Computed values

We ran PBE on Co<sub>3</sub>Cr (R-3m, rhombohedral) and found that its atomic volume is 10.9 Å3/atom.
When MoW3 (Ama2) is calculated with MACE-MPA-0 (machine-learned potential), the atomic volume is 16.1 Å3/atom.
We ran PBE on NiCo2SiGe (P-6m2) (-1.5% biaxial strain in the (0001) plane) and found that its atomic volume is 12.1 Å3/atom.
When ordered Sn<sub>0.125</sub>Si<sub>0.875</sub>C (R3m, rhombohedral) ([0001] axis strained uniaxially by -1.5%) is calculated with PBE, the atomic volume is 11.1 Å3/atom.
We ran EAM (force field) on B33 NiZr (Cmcm, orthorhombic) (remark: doubtful: it relaxed to a cell whose proportions differ from the given one's by over 8%) and found that its atomic volume is 15.8 Å3/atom. When it is measured, the volume is 16.65 Å³/atom (diffraction).
We ran PBE on AlCuSiSe<sub>4</sub> (I-4, tetragonal) (-3% (001) biaxial strain) and found that its atomic volume is 22.5 Å3/atom.
We ran SevenNet-l3i5 (machine-learned potential) on TaTiSi<sub>4</sub> (Amm2, orthorhombic) and found that its atomic volume is 14.8 Å3/atom.
We ran MACE-MPA-0 (machine-learned potential) on Ti<sub>2</sub>HfN<sub>3</sub> (I4/mmm, tetragonal) and found that its atomic volume is 10.4 Å3/atom.